First-principles data

PdFeCu$_{3}$O$_{8}$ [R3m], double counting: following, kelvin: 600; PBEsol+DMFT at 600 K, paramagnetic; charge gap of the paramagnetic DMFT solution: 1.5 eV; largest screened local moment along one axis from paramagnetic DMFT: 4.7 μB; largest equal-time local moment along one axis in DMFT: 4.71 μB
Ir$_{3}$Ta [P6$_{3}$/mmc], non-spin-polarized; GGA-PBE; computed band gap: 0.0 eV
Mg2V2O7 [C2/m]; r²SCAN; formation energy from the elements: -2.8 eV/atom [lab value: Mg2V2O7 (phase not stated): formation enthalpy -2834.5 kJ/mol, or -2.6707 eV/atom (298 K)]
AlBO$_{3}$ [C2/c]; r2SCAN0; mean atomic volume: 7 Å^3/atom [lab value: AlBO3 (R-3c): volume 7.91 Å³/atom (diffraction)]